Computed values

Crystal, Space group, System, Method, Remark, Atomic volume [A^3/atom], measured
In2SeS, R3m, -, r2SCAN+D3(BJ), -, 27.9, -
TaMn2S6, C2/m, -, rVV10, -, 18.8, -
TaNbPd, P4/nmm, -, r²SCAN, -, 16.9, -
CuIn2, Fm-3m, -, HSE06, -, 21.3, -
magnesium metasilicate, C2/m, -, rigid-ion Morse (force field), -, 10.2, MgSiO3 (Pbca): volume = 10.43 Å³/atom (diffraction)
NbPd2Al3, P4/mmm, -, r²SCAN, -, 15.0, -
BaMgPtGe2, I-4m2, -, HSE06, -, 22.0, -
NiAg2In4, R-3m, -, PBEsol, -, 21.2, -
Zr2AgAl, P4/mmm, +1.5% uniaxial strain along [110], AM05, -, 18.9, -
CsCl-type VRu, -, -, rSCAN, -, 13.3, volume = 13.37 Å³/atom (diffraction)
Li2TlBiO4, I-42m, -, r2SCAN+D4, -, 12.9, -
CsNaCdS2, P3m1, -, WC, -, 27.7, -
PbCdSnS3, P3m1, -, CAM-B3LYP, doubtful: it relaxed to a cell whose proportions differ from the given one's by over 8%, 26.8, -
Li2MgGeTe4, I-4, -, r²SCAN, -, 31.5, -
orthorhombic lanthanum yttrium oxide, -, at 3 GPa, r2SCAN+D3(BJ)-ATM, -, 14.9, -
YAlC, Cmcm, -, PET-OMat-S (machine-learned potential), -, 16.4, -
KNaZnTe2, I-4m2, -, PET-OMat-S (machine-learned potential), -, 32.6, -
Cu2GaAl, C2/m, -, HSE06, -, 13.8, -
SrCuGe3, I4mm, -, SevenNet-0 (machine-learned potential), -, 20.5, -
Cd4Zn2Se5Te, P3m1, at 0.5 GPa, SevenNet-0 (machine-learned potential), -, 28.4, -
Au5GeSb, P4/mmm, -, PBEsol, -, 19.0, -
β-zirconium molybdate, -, -0.8% uniaxial strain along [010], PBEsol, -, 12.9, unstrained ZrMo2O8 (C2/c): volume = 13.00 Å³/atom (diffraction)
Rb4HIBr2, P2/m, -, optB88-vdW, -, 40.8, -
ZnSiAs2, R3m, at 3 GPa, PET-OMat-S (machine-learned potential), -, 21.6, -